Q: What does DFT-HSE06 give for monoclinic FeAsTe (space group P2₁/c)?
A: The theoretical band gap is 1.53 eV.

Task: estimate the r²SCAN+rVV10 result for hexagonal Ca₃La₃GaSi₂ (space group P6̄2m).
Answer: density 4.15 g/cm³, cohesive energy 4.02 eV/atom and states at Fermi level 0.522 per eV per atom

Task: estimate the r²SCAN+rVV10 result for orthorhombic Cu₂CdGeTe₂Se₂ (space group Fmm2).
Answer: density 5.92 g/cm³, energy above competing phases 30 meV/atom and cohesive energy 3.28 eV/atom

Task: estimate the r²SCAN+rVV10 result for MgCr2F12 (space group R-3).
Answer: theoretical band gap 0.42 eV

Q: What does DFT-r2SCAN give for rhombohedral Mg₃(PO₄)₂ (space group R3̄m)?
A: The bulk modulus is 146 GPa.
In the lab, Mg3(PO4)2 (chopinite (Mg-sarcopside), Mg3(PO4)2-II, P21/c) shows a bulk modulus of 81.6 GPa (powder, 300 K, synchrotron energy-dispersive XRD).

Q: What does DFT-PBEsol give for rhombohedral GaSiSe (space group R3̄m)?
A: The volume is 23.3 Å³/atom.

Task: estimate the HSE06 with spin-orbit coupling where it matters, at 300 K result for tetragonal Tl₂HgSnSe₄ (space group I4̄2m).
Answer: density-of-states mass of the holes in HSE06 0.54 mₑ

Q: What does DFT-HSE06 give for trigonal Bi₄SnTe₇ (space group P3̄m1)?
A: The theoretical band gap is 0.81 eV.

Q: What does DFT-r2SCAN give for monoclinic Au₈VO₄(AsO₄)₇ (space group C2)?
A: The formation energy is -0.88 eV/atom.

Q: What does the study of a defect (r²SCAN, against HSE06's band edges) give for a mercury atom occupying a germanium lattice site in tetragonal Be₂SnGeP₄ (space group I4̄)?
A: The defect's formation energy in mid-gap, under the growth that favours it is 1.87 eV and the defect's formation energy in mid-gap on its cheapest site, under the growth that favours it is 1.87 eV.

Q: What does DFT-r2SCAN give for HfTaB2 (space group Pmmn) (no spin)?
A: The volume is 12.0 Å³/atom.

Task: estimate the DFT-r2SCAN result for the rhombohedral Sc₂Zn₁₆Ge(101̄1) surface (space group R3m).
Answer: surface energy 1.09 J/m2

Q: What does DFT-r2SCAN give for the (30-31) surface of kagome FeSn (space group P6/mmm)?
A: The work function is 4.29 eV.
Experimentally, FeSn (hexagonal kagome (alternating Fe3Sn and Sn2 layers), P6/mmm) has a work function of 4.1 eV (film, (0001) face, secondary electron cut-off photoemission).

Q: What does DFT-r2SCAN give for the orthorhombic CaVO₃(121) surface (space group Pnma)?
A: The work function is 4.19 eV.

Task: estimate the DFT-r2SCAN result for rhombohedral Li₇TaO₆ (space group R3).
Answer: theoretical band gap 5.01 eV

Task: estimate the DFT-r2SCAN result for a dilute Si impurity in rhombohedral Ti₅Sn₂N₃ (space group R3̄m).
Answer: heat of solution of Si on N's site 1.27 eV, heat of solution of Si on N's site at saturation 2.48 eV and change of volume by one atom of Si on N's site 14.7 Å³

Task: estimate the DFT-HSE06 result for Ba2Sc2O5 (space group Pbam).
Answer: volume 15.6 Å³/atom

Q: What does DFT-r2SCAN give for tetragonal TbCoGa₄Ge (space group P4/mmm)?
A: The volume is 17.1 Å³/atom.

Q: What does r²SCANh give for hexagonal Bi₂Si₃O₉ (space group P6₃/m)?
A: The formation energy is -2.46 eV/atom.

Q: What does r²SCAN+rVV10 give for the pyrochlore La₂Sn₂O₇(110) surface?
A: The semilocal electron affinity is 2.50 eV and the semilocal ionisation energy is 6.06 eV.

Task: estimate the DFT-r2SCAN result for the tetragonal NiPdGe(001) surface (space group P4/nmm) (non-spin-polarized).
Answer: work function 4.40 eV

Task: estimate the DFT-r2SCAN result for Al16Ti7TcO40 (space group Fmm2).
Answer: bulk modulus 201 GPa

Task: estimate the BEEF-vdW, on RPBE's structures result for the (001) surface of Fe2As (space group P4/nmm).
Answer: adsorption energy of H by BEEF-vdW 0.35 eV, adsorption energy of O by BEEF-vdW 1.03 eV and adsorption energy of H less that of O by BEEF-vdW -0.68 eV

Task: estimate the r²SCAN+rVV10 result for Pb15WS48 (space group P1).
Answer: net magnetic moment 0.00 μB/atom